Simulation summary

formula	space group	case	method	result	observed
CaCu2Si2	I4/mmm	species: O2	r2SCAN	−ΔE_rxn for O2 uptake 9.81 eV per molecule; first-step gravimetric O2 capacity 11.1 %	-
Ruddlesden-Popper Sr2ZrO4	I4/mmm	-	r2SCAN+rVV10	heat of formation -3.4 eV per atom	-
CsRbBr5Cl	P21/m	no spin	r2SCAN+rVV10	theoretical density 3.90 g cm⁻³; cohesive energy per atom 2.44 eV per atom	-
RbLi2AcF6	P4/mmm	-	r2SCAN	high-frequency dielectric constant ε_∞ 2.44; min ω_opt(Γ) 72 1/cm; max. Gamma-point phonon frequency (incl. LO/TO splitting) 538 1/cm; mean polar phonon frequency 83 1/cm	-
VSbO4	Cc	-	r2SCAN, of the electrons alone, at long wavelengths	birefringence 0.441; refractive index n 2.632	-
CsCuCdI6	P2	-	an independent-particle absorption spectrum (r2SCAN+rVV10, shifted to HSE06's gap)	Δn at 589 nm 0.330; calculated optical absorption edge minus bandgap 0.03 eV	-
Mg2PBr	P3m1	-	r2SCAN+rVV10	magnetization M 0.0 μB/atom	-
Sr2Mg3Ga5	C222	-	r2SCAN	heat of formation -0.4 eV per atom	-
MnCoAl2	P4/mmm	double counting: fixed, kelvin: 600	PBEsol+DMFT at 600 K with a fixed double counting	magnetic-ion character at the poorer band edge in DMFT, set to 0 if gapless or if a wide band determines the gap 0.0 %	-
Y2H3O	P-4m2	-	r2SCAN	heat of formation -1.6 eV per atom	-
MgPtGa	F-43m	-	PBEsol	cell volume per atom 18 Å³ per atom	-
CsCuZnS2	I-4m2	-	HSE06	calculated minimum vertical gap between the valence and conduction bands 2.69 eV	-
tetragonal copper(I) tetraiodomercurate(II)	-	-	HSE06	cell volume per atom 34 Å³ per atom	volume = 32.45 Å³/atom (diffraction)
RbSbS2	P-1	-	r2SCAN	conduction-band density of states effective mass 3.138 m0; m*_e along the lightest axis 0.364 m0; electron effective mass in the heaviest direction 4.037 m0; splitting between the lowest and next conduction bands at the conduction band minimum 0.22 eV; DOS effective mass m_d* for holes 5.383 m0; minimum eigenvalue of the hole effective-mass tensor 2.555 m0	-
TlBa2TeO6	I4/m	-	r2SCAN	heat of formation -2.0 eV per atom	-
Ca2NbO3N	Pca21	-	r2SCAN	theoretical density 4.12 g cm⁻³; E_compound − E_competing phases 15 meV/atom; cohesive energy per atom 6.14 eV per atom	-
Mg2In	I4/mmm	-	PBEsol	theoretical density 4.00 g cm⁻³; DOS at E_F 0.37 per eV per atom	-
fluorite-type LaH2	Fm-3m	-	r2SCAN+rVV10	magnetization M 0.0 μB/atom	-
Ag7CuI5Br3	R3m	-	r2SCAN+rVV10	magnetization M 0.0 μB/atom	-
SiNF	Pca21	-	GLLB-SC	calculated difference between the direct and fundamental band gaps (GLLB-SC) 0.15 eV	-
CaRuAsF	P4/nmm	-	r2SCAN	magnetization M 0.0 μB/atom	-
magnesium hexafluorosilicate (MgSiF6)	Fm-3m	-	r2SCAN	heat of formation -3.6 eV per atom	-
ErOAt	P4/nmm	-	r2SCAN+rVV10	heat of formation -2.9 eV per atom	-
BiTaO4	C2/c	-	HSE06	calculated VBM–CBM gap 4.2 eV	BiTaO4 (phase not stated): band gap = 2.6 eV